At the DFT-r2SCAN level, Bi2FeAlO6 in R3 (+2% biaxial strain in the (0001) plane) (remark: not the ground state) shows a max. atomic spin moment m$_{s}$ of 4.098 Bohr magnetons and a mean in-plane stress σ$_{∥}$ (positive = tensile) of 6.654 GPa.

According to PET-MAD-S 1.6+D3(BJ) (machine-learned potential), perovskite potassium magnesium fluoride in Pm-3m, #221 has a cell volume per atom of 12.4 Å³/atom. Measurements on it find a volume of 12.67 Å³/atom (diffraction).

At the HSEsol level, ordered In$_{1.5}$Ga$_{0.5}$O$_{3}$ in R3, #146 (+2.4% biaxial strain in the (0001) plane, other dimensions held) shows a computed smallest direct gap of 2.320 eV.

According to SevenNet-0 (machine-learned potential), Pb3S2Se in P-3m1 (remark: without LO-TO splitting) has a highest-frequency Γ mode without LO–TO splitting of 221 1/cm.

At the PBEsol+D3(BJ) level, TlI3 in I4/mmm (remark: doubtful: it includes the strain energy of another functional's geometry) shows an enthalpy of formation of -0.62 eV atom⁻¹.

According to DFT-PBE, ZrNbTi2O8 in C222 (+2.4% biaxial strain in the (010) plane) has a magnetic moment per atom of 0.03 μB/atom.

According to PET-OMat-S (machine-learned potential), Pd$_{2}$Co$_{3}$Fe$_{5}$ in P4/mmm, #123 has a cell volume per atom of 12.4 Å³/atom.

At the DFT-PBEsol level, germanium monosulfide in R3m, #160 shows a C$_{33}$ of 60.49 GPa, a C$_{44}$ of 54.60 GPa, a VRH Poisson's ratio of 0.205, a longitudinal sound velocity v$_{l}$ (polycrystalline) of 4.856 km/s, a speed of sound (shear waves, polycrystal) of 2.957 km/s and a Debye temperature (elastic) of 362.2 K.

At the DFT-PBEsol level, NbTa$_{2}$N$_{3}$ in P-62c, #190 shows a cell length a of 5.184 angstrom, a length of lattice vector c of 5.792 angstrom, a crystallographic density D$_{x}$ of 12.24 g/cm³ and a mean nearest-neighbour (NN) spacing of 2.073 angstrom.

According to DFT-PBEsol, PbSi$_{4}$Ge$_{5}$ in Imm2, #44 has a crystallographic density D$_{x}$ of 4.931 g/cm³, a mean nearest-neighbour (NN) spacing of 2.432 angstrom, a cell length a of 4.003 angstrom, a b of 4.020 angstrom, a length of lattice vector c of 28.57 angstrom and a ⟨d⟩ from the Pb site to its 4 NNs of 2.627 angstrom.

At the DFT-PBE level, CaWO4 in I41/a shows an electron band mass of 3.13 m_e.

According to SevenNet-0 (machine-learned potential), NiRuGe$_{2}$ in P4/mmm, #123 has a cell volume per atom of 13.9 Å³/atom.

At the MACE-MPA-0 (machine-learned potential) level, GeSiN$_{2}$O in Cm, #8 (+2% uniaxial strain along [010]) shows a strain energy of 3.565 meV per atom and an axial stress under uniaxial loading (tensile positive) of 4.428 GPa.

According to PBE+D3, ordered GaTe$_{0.25}$Se$_{0.5}$S$_{0.25}$ in R3m, #160 (-1.2% biaxial strain in the (0001) plane) has a direction-averaged hole mass m$_{h}$ (harmonic mean) of 0.258 m_e.

At the DFT-r2SCAN level, ordered Si$_{0.5}$Ge$_{0.125}$Sn$_{0.375}$ in Cm, #8 (+1% uniaxial strain along [100]) shows an average DOS within approximately ±0.2 eV of the Fermi level of 0.015 states/eV per atom, a strain energy of 0.862 meV per atom and an axial stress under uniaxial loading (tensile positive) of 1.127 GPa.

According to SevenNet-0 (machine-learned potential), Al$_{2}$CoRu in P4/mmm, #123 has a cell volume per atom of 12.7 Å³/atom.

At the SevenNet-0 (machine-learned potential) level, B1 sodium chloride shows a cell volume per atom of 23.0 Å³/atom. When NaCl (Fm-3m) is measured, the volume is 21.99 Å³/atom (293 K, diffraction).

According to DFT-PBEsol, BiMn$_{2}$SrO$_{6}$ in I4mm, #107 (-2.4% uniaxial strain along [100]) has a cell volume per atom of 11.3 Å³/atom.

According to DFT-PBEsol, Hg₃SSeTe in Imm2 has a cell volume per atom of 29.6 Å³/atom.

At the DFT-PBEsol level, TiO2 in Pnma shows a lowest zone-centre optic mode frequency (negative when imaginary) of 32.02 1/cm, a mean electronic dielectric constant ε$_{∞}$ of 4.350 and a zero-frequency electronic refractive index (directional average) of 2.086. In experiments on TiO2 (P42/mnm), the electronic permittivity is 6.34 (average over crystal directions). In experiments on TiO2 (phase not stated), the refractive index is 2.9 (at 488 nm, 298 K).

At the DFT-PBE level, CoNiB$_{2}$ in Pmn2$_{1}$, #31 shows a cell volume per atom of 7.9 Å³/atom.

At the DFT-PBEsol level, ordered Ta$_{0.25}$Nb$_{0.75}$N in P-6m2, #187 (+1.5% uniaxial strain along [0001], other dimensions held) shows an average DOS within approximately ±0.2 eV of the Fermi level of 0.081 states/eV per atom, a strain energy of 5.753 meV per atom and an axial stress under uniaxial loading (tensile positive) of 11.77 GPa.

According to DFT-PBEsol, ScAg2Cd in Fm-3m has a cell volume per atom of 18.4 Å³/atom.

According to DFT-PBE, AlNiLi$_{2}$O$_{4}$ in C2/m, #12 has a magnetic moment per atom of 0.12 μB/atom.

At the DFT-r2SCAN level, Cu$_{3}$Rh in Cmmm, #65 (-0.75% biaxial strain in the (001) plane) shows an average DOS within approximately ±0.2 eV of the Fermi level of 0.676 states/eV per atom and an average band velocity magnitude at E$_{F}$ of 4.137 10⁵ m/s.

According to DFT-PBEsol, Ni$_{2}$PI in R-3m, #166 has a crystallographic density D$_{x}$ of 7.335 g/cm³, a mean nearest-neighbour (NN) spacing of 2.398 angstrom, a cell length a of 3.603 angstrom, a length of lattice vector c of 16.63 angstrom and a ⟨d⟩ from the Ni site to its 3 NNs of 2.261 angstrom.

At the DFT-PBEsol level, a free-standing 2D crystal of VMoS$_{4}$ (-1.6% uniaxial strain in its plane, at right angles to a shortest lattice vector) shows a computed band-gap energy of 0.00 eV.

According to DFT-r2SCAN, Fe$_{3}$Ge in Pm-3m, #221 has an average DOS within approximately ±0.2 eV of the Fermi level of 0.395 states/eV per atom, an average band velocity magnitude at E$_{F}$ of 5.298 10⁵ m/s, a DOS spin polarization near E$_{F}$ of 7.27 % and a max. atomic spin moment m$_{s}$ of 2.710 Bohr magnetons. In experiments on it, the ordered moment is 2.2 μB (for Fe, by magnetisation measurements).

At the DFT-PBE level, BTaC2 in P63mc shows an electron band mass of 0.10 m_e.

At the DFT-PBEsol level, PbZrH$_{3}$ in Cmcm, #63 (remark: doubtful: it includes the strain energy of another functional's geometry) shows an enthalpy of formation of -0.17 eV atom⁻¹.

According to DFT-r2SCAN, TaPb$_{2}$ScO$_{6}$ in Amm2, #38 has a cell volume per atom of 13.9 Å³/atom.

According to PET-OMat-S (machine-learned potential), AlAuIn$_{4}$As$_{5}$P in Cm, #8 (remark: without LO-TO splitting) has a highest-frequency Γ mode without LO–TO splitting of 324 1/cm.